According to DFT (PBEsol), a sheet of SnSSe (-1.6% biaxial strain in its plane) has a harmonic mean of the directional hole effective masses of 0.316 m₀, an E$_{strain}$ of 6.292 meV/atom and an average in-plane stress (tensile positive) of -1.508 N/m.
According to HSE06@PBE, Ga$_4$Al$_2$P$_3$Sb$_3$ (P-4m2, no. 115) (uniaxial [110] strain of +2.4%, laterally clamped) has a theoretical min. direct gap of 0.740 eV.
According to CHGNet 0.3.0 (machine-learned potential), NaTiNBr (R3m, no. 160) (ε$_{biax}$ = -1% in the (11-20) plane) has an E$_{strain}$ of 1.071 meV/atom and an average of the two in-plane principal stresses (tension taken as positive) of -1.091 GPa.
At the DFT (PBEsol) level, CdZn$_3$Se$_2$Te$_2$ (Pm, no. 6) (under 1.5 GPa pressure) (remark: doubtful) shows a harmonic mean of the directional hole effective masses of 0.452 m₀.
At the DFT (LDA) level, cubic perovskite PbHfO$_3$ (remark: doubtful) shows a harmonic mean of the directional hole effective masses of 0.465 m₀.
At the DFT (PBEsol) level, In$_2$AlAs$_2$Sb (Imm2, no. 44) (ε$_{biax}$ = +2.4% in the (010) plane) shows an E$_{strain}$ of 10.05 meV/atom and an average of the two in-plane principal stresses (tension taken as positive) of 2.413 GPa.
According to DFT (PBEsol), wurtzite ZnS (P63mc) has an atomic volume of 19.3 Å³ per atom. Experimentally, it has a volume of 19.81 Å³/atom (diffraction).
According to rSCAN, an ultrathin sheet of ordered Sn$_{0.25}$Ge$_{0.75}$Se (ε$_{biax}$ = -0.8% in plane) (remark: doubtful: it relaxed to a cell whose proportions differ from the given one's by over 8%) has a conduction-band effective mass of 0.44 m₀.
At the MS2 level, In$_2$GaAlO$_6$ (indium gallium aluminum oxide) (R3, no. 146) (remark: doubtful: it includes the strain energy of another functional's geometry) shows a formation energy from the elements of -2.03 eV atom⁻¹.
At the DFT (PBEsol) level, rock-salt ScN (Fm-3m) shows a bulk elastic modulus of 215 GPa. In experiments on ScN (Fm-3m), the bulk modulus is 221 GPa (powder, synchrotron XRD in a diamond anvil cell to 53.9 GPa).
At the MACE-MPA-0 (machine-learned potential) level, SrMnCoAs2 (I-4m2) (-1.6% biaxial strain in the (001) plane) shows an E$_{strain}$ of 2.270 meV/atom and an average of the two in-plane principal stresses (tension taken as positive) of -1.079 GPa.
According to RPBE, Pd (Fm-3m) has a near-Fermi-level density of states (DOS, window half-width ≈ 0.2 eV) of 2.239 states/eV per atom and a mean Fermi velocity ⟨v$_F$⟩ of 2.787 10⁵ m/s.
At the PBE+D3(BJ) level, ordered WS$_{0.75}$Se$_{1.25}$ (Cm, no. 8) (under uniaxial strain of +1.5% in the [010] direction) shows a maximum first-shell Se–neighbour separation r$_{max}$ of 2.541 angstrom and a mean transverse normal strain of -0.262 %.
At the DFT (PBEsol) level, NbW$_4$MoC$_6$ (niobium tungsten molybdenum carbide) (P-6m2, no. 187) (ε$_{biax}$ = -2% in the (0001) plane) shows a strain along the (0001) plane normal of 0.788 %.
At the rev-vdW-DF2 level, MgGeO2 (P4mm) shows an atomic volume of 14.4 Å³ per atom.
At the PET-MAD-S 1.6+D3(BJ) (machine-learned potential) level, Rb$_2$PtI$_6$ (rubidium platinum iodide) (Fm-3m, no. 225) shows an atomic volume of 38.6 Å³ per atom. In experiments on Rb2PtI6 (Fm-3m), the volume is 39.20 Å³/atom (diffraction).